Crystal; Symmetry; Method; Enthalpy of formation [eV/atom]; experimental value
orthorhombic GdPd intermetallic; Cmcm; DFT-r2SCAN; -0.85; formation enthalpy = -165 kJ/mol (by direct synthesis calorimetry)
CdSn2As2; I41/amd; r2SCAN+rVV10; -0.09; -
Ir2NbAl; P4/mmm; DFT-r2SCAN; -0.87; -
Sc3C; C2/m; DFT-r2SCAN; -0.40; -
Cu2B2Te3Se; C2; DFT-r2SCAN; 0.04; -
AuGaTe2; Ibam; DFT-r2SCAN; -0.30; -
monoclinic praseodymium neodymium antimonide PrNdSb₄; C2/m; DFT (LDA); -0.86; -
monoclinic FeBrCl₂; C2/c; r2SCAN+U+rVV10; -0.85; -
tetragonal ordered FeGe₀.₅Si₀.₅; P4/mmm; r2SCAN+rVV10; 0.01; -
B1 YBi; -; r2SCAN+rVV10; -1.14; formation enthalpy = -44 kcal/mol (NaCl type)
tetragonal lithium iron fluoride Li₂FeF₆; P4₂/mnm; DFT-r2SCAN; -2.68; -
monoclinic HgTeSe₂; C2/m; r2SCAN+rVV10; -0.12; -
NaCl-type TmP; -; DFT-r2SCAN; -1.87; -
tetragonal Ta₈Al intermetallic; I4/mmm; r2SCAN+D4; -0.05; -
LuMoO4; C2/c; DFT-r2SCAN; -2.89; -
orthorhombic zirconium tin telluride ZrSnTe₄; Cmc2₁; optB86b-vdW; -0.55; -
trigonal palladium vanadium oxide Pd₄V₂O₉; P-3c1; r2SCAN+U; -1.17; -
tetragonal rhodium molybdenum oxide Rh₂MoO₆; P4₂/mnm; DFT-r2SCAN; -1.43; -
fresnoite-type K₂V₃O₈; -; DFT-r2SCAN; -2.59; -
monoclinic silver zirconium fluoride Ag₂ZrF₇; C2/c; r2SCAN+rVV10; -2.70; -
Tl3SbBr6; P21/c; HSE06+D3; -0.80; -
Sc2GaP; Cmcm; r2SCAN+rVV10; -1.19; -
tetragonal rubidium yttrium fluoride Rb₃YF₆; I4/mmm; r2SCAN0; -3.53; -
Sn6Se5; C2/m; r2SCAN+rVV10; -0.29; -
rhombohedral Sr₆YGa(BO₃)₆; R-3; DFT-r2SCAN; -3.05; -
chalcopyrite ZnSiAs₂; -; DFT-HSE06; -0.27; formation enthalpy = -0.241 eV/atom
monoclinic HgAu₂SiTeSe₃; Cm; r2SCAN+rVV10; -0.12; -
CdBeSe2; I-42d; DFT-r2SCAN; -0.82; -
tetragonal LaCu₂In₂ intermetallic; P4/nmm; r2SCAN+rVV10; -0.37; -
orthorhombic barium magnesium telluride BaMgTe₂; Pnma; DFT-r2SCAN; -1.54; -
CsCuHfTe3; Cmcm; DFT-r2SCAN; -0.93; -
monoclinic AgZn₂GaSe₂S₂; Cm; r2SCAN+rVV10; -0.68; -